compound	space group	system	theory	remark	result	experiment
Ca2 O6 Ti1 Zr1	Pmm2, #25	-	SevenNet-l3i5 (machine-learned potential)	doubtful: it relaxed to a cell whose proportions differ from the given one's by over 8%	ΔE_f -3.1 eV per atom	-
Li2Pt	P6/mmm	-	PET-OMat-S (machine-learned potential)	without LO-TO splitting	highest optical phonon frequency at Γ 492 cm-1	-
Mo5 W3	C2, #5	-	EAM (force field)	-	volume per atom 16 A^3/atom	-
Ga5 In1 N6	Cm, #8	(001) plane strained biaxially by +4.5%	HSE06@PBE	-	theoretical minimum direct energy gap 1.925 eV	-
Bi4 S3 Te3	-	sheet	PBEsol	-	CBM depth below vacuum 5.1 eV	-
hieratite (KSF)	-	+1.5% strain applied along the [111] axis	PBEsol	without LO-TO splitting	highest optical phonon frequency at Γ 717 cm-1	unstrained K2SiF6 (Fm-3m): highest zone-centre phonon 740 cm⁻¹ (powder, infrared absorption in Nujol mull)
N2 V1 W1	P4/mmm, #123	-	PBE	doubtful; without LO-TO splitting	highest optical phonon frequency at Γ 472 cm-1	-
Co4 Fe5 Ni1	P4/mmm, #123	-	r2SCAN+rVV10	-	average DOS within approximately ±0.2 eV of the Fermi level 0.633 states/eV per atom; spin polarization ratio near the Fermi energy -60.12 %; largest on-site spin moment 3.004 μ_B	-
AgAlW2O8	C2/c	-	PBEsol	-	hole effective mass m_h* harmonically averaged over directions 1.839 m₀	-
CdHgSe2	P3m1	-1.5% biaxial strain in the (11-20) plane	Stillinger-Weber (force field)	-	strain energy E_s 3.666 meV atom⁻¹; avg. in-plane stress (+ = tension) -1.418 GPa	-
Al1 Cu1 Ni1	F-43m, #216	lattice parameters set to PtCuAl values	PBE	-	min. optical phonon freq. at Γ (imag. as negative) 134.9 cm-1	-
N2 O1 Si1 Ti1	Cc, #9	-	PBE	-	elastic-constant Debye temperature T_D 556.8 K	-